DFT results

1. α-quartz silica, (0001)-oriented surface, film thickness 9.2 Å: LDA computed energy band gap 3.52 eV [experiment: bulk SiO2 (quartz, P3121): band gap 9.0 eV (approximate)]
2. LaOI (P4/nmm), sheet, 1 layer: optB86b-vdW (remark: doubtful) direction-averaged hole mass mh (harmonic mean) 0.588 m₀
3. Tl₂InSbS₄ (#121): PET-MAD-S 1.6 (machine-learned potential) maximum phonon frequency at Γ (simulation cell) 344.2 cm^-1
4. Ag2CuSn (Pmn21), (100) surface, 4.6 Å film: GGA-PBE density of states within about 0.2 eV of the Fermi energy 0.498 states/eV per atom
5. Pt₃Zn₃Ge₂ (#6), Zn-site Mg (Mg(Zn)) (next to 5 Pt and 1 Zn), dopant: Mg, 8.33%: GGA-PBEsol cell parameter a 5.434 Å, b-axis length 4.023 Å, cell length c 5.718 Å, ⟨dNN⟩ (dopant site, 6-fold coordination) 2.693 Å, volume change per atom 0.153 %
6. IrNi₂Au (#47), (110)-oriented surface, film thickness 4.3 Å: GGA-PBE density of states within about 0.2 eV of the Fermi energy 1.280 states/eV per atom, spin polarisation in the vicinity of the Fermi level -36.06 %, maximum spin magnetic moment on a single atom 0.941 μB
7. zinc-blende mercury telluride, (110)-oriented surface, film thickness 9.2 Å: r²SCAN ionization potential (IP) 5.14 eV [experiment: HgTe (F-43m): ionisation energy 5.5 eV (photoelectric threshold)]
8. ordered Mg₀.₅Zn₀.₅Se (#156): PET-MAD-S 1.6 (machine-learned potential) minimum optical phonon frequency ω_min at the Γ point (imaginary modes negative) 56.27 cm^-1
9. Bi2AlGaO6 (R3): r²SCAN+rVV10 direction-averaged hole mass mh (harmonic mean) 1.859 m₀, maximum phonon frequency at Γ (simulation cell) 728.2 cm^-1
10. InAl₂As₂Sb (#44), (100)-oriented surface, film thickness 6.3 Å: HSE06@PBE E_vac − E_CBM 4.61 eV
11. IrCoGe₂ (#4): MACE-MPA-0 (machine-learned potential) minimum optical phonon frequency ω_min at the Γ point (imaginary modes negative) 72.08 cm^-1
12. PtNiSi (F-43m): SevenNet-l3i5 (machine-learned potential) minimum optical phonon frequency ω_min at the Γ point (imaginary modes negative) 158.9 cm^-1
13. FePdPb₄ (#97): GGA-PBEsol average volume per atom 22.3 Å³/atom
14. Hf₃TiC₂N₂ (#99), (110)-oriented surface, film thickness 11.4 Å: vdW-DF-C09 (remark: doubtful: it includes the strain energy of another functional's geometry) surface energy 1.98 J/m²
15. TaV₄Cr (#216): r²SCAN density of states within about 0.4 eV of the Fermi energy 0.588 states/eV per atom
16. wurtzite MgTe (P63mc), (10-10) surface, 12.0 Å film: HSE06@PBE computed energy band gap 3.19 eV [experiment: bulk MgTe (β, wurtzite, P63mc): band gap 3.49 eV (direct)]
17. Ge2SSe (P21/m): r²SCAN computed minimum direct band gap 1.281 eV [experiment: Ge2SSe (alloy, Pnma): smallest direct gap 1.38 eV (polarised absorption and photoreflectance)]
18. TiAg₃ (#221), (111)-oriented surface, film thickness 4.7 Å: LDA magnetic moment per atom 0.33 μ_B/atom
19. TaSi₅C₆ (#156): GFN1-xTB (tight binding) density of states within about 0.4 eV of the Fermi energy 0.194 states/eV per atom
20. InGa₃Al₂P₆ (#1), neutral P vacancy (V(P)) (site 6 of 6), 24-atom simulation cell, with respect to the elemental phases: PET-OMat-S (machine-learned potential) defect formation energy 3.37 eV
21. Ti₃Co₂NiSi₃ (#38): LDA ΔEf -0.89 eV/atom
22. NaSn₂As₂ (#166), (11-20)-oriented surface, film thickness 6.1 Å: GGA-PBE density of states within about 0.2 eV of the Fermi energy 0.883 states/eV per atom
23. elpasolite Cs₂KScCl₆: PET-OMat-S (machine-learned potential) average volume per atom 33.9 Å³/atom
24. Ba₂CaPbZr₄O₁₂ (#139): HSE computed energy band gap 4.98 eV